Simulation summary

At the GGA-PBE level, O9Pb3TiZr2 (Amm2) (at 2 GPa) shows a maximum first-shell bond length around oxygen of 2.162 Å and a relative volume change of -1.757 %.
At the GGA-PBEsol level, In2GaAl3N6 (Cm) (-1.6% uniaxial strain along [010]) shows a cell volume per atom of 12 Å3/atom.
According to GFN1-xTB (tight binding), Ti (P6/mmm) (+0.5% uniaxial strain along [11-20]) (remark: without LO-TO splitting) has an ω_max(Γ) of 280 cm⁻¹.
According to HSE, SnCdZn4O6 (Cm) has a calculated E_g^dir of 2.090 eV.
According to GGA-PBE, alpha-CuInSe2 (-3% uniaxial strain along [001], other dimensions held) has a mean nearest-neighbour distance of 2.471 Å, a shortest Se–neighbor distance in the first coordination shell of 2.417 Å and a maximum first-shell bond length around selenium of 2.635 Å.
According to PET-OMat-S (machine-learned potential), hexagonal BiNa3 (P63/mmc) has a bulk modulus of 17 GPa.
According to GGA-PBEsol, AlN2Sc (I41/amd) (+1.6% biaxial strain in the (001) plane) has a length of lattice vector a of 4.419 Å, a c of 8.284 Å, a density of 4.104 g/cm3, a mean nearest-neighbour distance of 2.023 Å, a shortest N–neighbor distance in the first coordination shell of 1.976 Å and a maximum first-shell bond length around nitrogen of 2.212 Å.
At the GGA-PBE level, La2Na2O10Si3 (I4/mmm) shows an average electron effective mass of 0.43 m_0.
According to PBE+D3(BJ), alpha-NaS (+2.4% biaxial strain in the (0001) plane) has a calculated E_g^dir of 1.770 eV.
According to MS2, Ca2N (R-3m) (at 1.5 GPa) has a cell volume per atom of 23 Å3/atom. Experimentally, Ca2N (R-3m) at ambient pressure has a volume of 24.02 Å³/atom (298 K, diffraction).
At the GGA-PBE level, Al3BiO6 (R3) shows an ε_s of 22.
At the GGA-PBE level, Fe10LaSi10Tm4 (I4/mmm) (remark: 4f levels left out) shows a calculated band gap on the k-point mesh, which may exceed the true gap (0 if below 0.1 eV) of 0.00 eV.